DFT results

Compound; Space group; Case; measured; Method; Remark; Result
Sc2InAlN4; Pm; -1% uniaxial strain along [010]; -; DFT-PBEsol; -; "strain energy per atom 0.608 meV atom⁻¹; uniaxial stress σ (positive in tension) -1.481 GPa"
InGaP2; P3m1; -; -; PET-OMAD-S (machine-learned potential); -; volume 22.8 Å³ per atom
hexagonal RuNi₂Cu; P6̄m2; -; -; DFT-PBEsol; -; "lowest Γ-point phonon frequency excluding acoustic modes (imaginary reported as negative) 99.27 cm⁻¹; phonon contribution to the basal-plane electrical resistivity at 300 K 9.170 micro-ohm cm; c-axis electron-phonon resistivity at 300 K 9.017 micro-ohm cm; electron-phonon coupling strength λ 0.267; mean free path of electrons at 300 K 7.920 nm"
2H-tin(IV) sulfide; -; +2.4% [112̄0] uniaxial strain; -; rev-vdW-DF2; -; volume 23.2 Å³ per atom
tetragonal YZnNiGe₂; I4̄m2; -; -; DFT-PBEsol; -; ΔHf -0.62 eV/atom
orthorhombic Ta₂VN₃; Amm2; -; -; DFT (r2SCAN); -; ΔHf -1.29 eV/atom
hexagonal NaBC; P6₃/mmc; -; -; TM; doubtful: it includes the strain energy of another functional's geometry; ΔHf -0.07 eV/atom
GaAs (gallium(III) arsenide); -; -; a = 5.65 Å (zincblende, 298 K), density = 5.3165 g/cm³ (300 K); DFT (r2SCAN); -; "unit-cell parameter a 5.666 Å; theoretical density 5.281 g/cm3; nearest-neighbor distance averaged over all atoms 2.454 Å; average distance between As and its 4 nearest neighbours 2.454 Å"
trigonal ordered AlAs₀.₅Sb₀.₅; P3m1; under biaxial strain of +0.5% in the (0001) plane; -; PBE0; -; calculated minimum direct band gap 1.524 eV
gamma-TaNO; -; under biaxial strain of +1.2% in the (100) plane; -; PET-OMAD-S (machine-learned potential); -; "strain energy per atom 4.117 meV atom⁻¹; direction-averaged in-plane stress σip (positive for tension) 4.074 GPa"
hexagonal Sc3In; P63/mmc; -; -; DFT-PBEsol; -; ΔHf -0.32 eV/atom
monoclinic NbSO; Pm; -; -; DFT (r2SCAN); doubtful: it includes the strain energy of another functional's geometry; ΔHf -1.82 eV/atom
MgCd2ZnS4; Pm; -; -; AM05+U+SOC; -; CBM effective mass 0.18 mₑ
orthorhombic TaSe₂F; Imma; -; -; DFT-PBEsol; -; elastic-constant Debye temperature TD 278.7 K
Ni2B; I4/mcm; -2% biaxial strain in the (001) plane; -; hybrid DFT (HSE06); -; "average DOS within approximately ±0.2 eV of the Fermi level 0.349 states/eV per atom; strain energy per atom 11.14 meV atom⁻¹; direction-averaged in-plane stress σip (positive for tension) -11.10 GPa"
trigonal VMoP₂; P3̄m1; -; -; DFT (r2SCAN); -; volume 13.8 Å³ per atom
hexagonal TaW₂ReP₄; P6̄m2; -; -; PET-OMat-S (machine-learned potential); without LO-TO splitting; highest optical phonon frequency at Γ 456 cm⁻¹
hexagonal Cu₂Zn₄GeSi; P6̄m2; -; -; DFT-PBEsol; -; volume 14.5 Å³ per atom
Ni2AuCd; P4/mmm; -; -; hybrid DFT (HSE06); -; K0 145 GPa
rhombohedral Na₄HgSb₂; R3̄m; -; -; DFT-PBEsol; doubtful; static dielectric constant κ 11.5
Sr2AlAsO6; Fm-3m; -1% uniaxial strain along [111]; -; DFT-PBEsol; -; volume 10.7 Å³ per atom
tetragonal AuAg₄; I4/m; -; -; hybrid DFT (HSE06); -; volume 17.7 Å³ per atom
CuAu-type AIS; -; -; -; PET-OMAD-S (machine-learned potential); -; ΔHf -0.42 eV/atom
L12 Au₃Cu; -; under biaxial strain of +2% in the (110) plane; unstrained Au3Cu (Pm-3m): volume = 15.76 Å³/atom (diffraction); DFT-PBEsol; -; volume 16.0 Å³ per atom
VRh2Ni; P4/mmm; on the lattice of TiRh2Ni; -; r²SCAN+rVV10; doubtful; net spin moment 0.16 Bohr magnetons per atom
tetragonal Cd₂GeTe₄; I4̄; -; -; WC; -; calculated minimum direct band gap 0.298 eV
cubic Nb₃Fe; Fm3̄m; -; -; HISS; "doubtful: a missing or small moment may come from starting with too little spin, or none; without LO-TO splitting"; highest optical phonon frequency at Γ 261 cm⁻¹
Cu2InAlSSe3; P1; -; -; hybrid DFT (HSE06); -; calculated energy band gap 1.63 eV
rhombohedral ordered Mg₀.₇₅Zn₀.₂₅Se; R3̄m; at 10 gigapascals; -; RS-DDH; -; calculated energy band gap 1.97 eV
tetragonal CsLiCdTe₂; I4̄m2; -; -; MN15-L; -; CBM effective mass 0.19 mₑ
Cr2Ni; Fd-3m; on the lattice of Cr2Ir; -; hybrid DFT (HSE06); -; "average DOS within approximately ±0.2 eV of the Fermi level 0.531 states/eV per atom; spin polarization near the Fermi level 19.96 %; largest local magnetic moment (spin contribution) 0.585 μ_B"
monoclinic CdHgZn₂Te₄; Cm; +1% [100] uniaxial strain; -; hybrid DFT (HSE06); -; calculated energy band gap 1.20 eV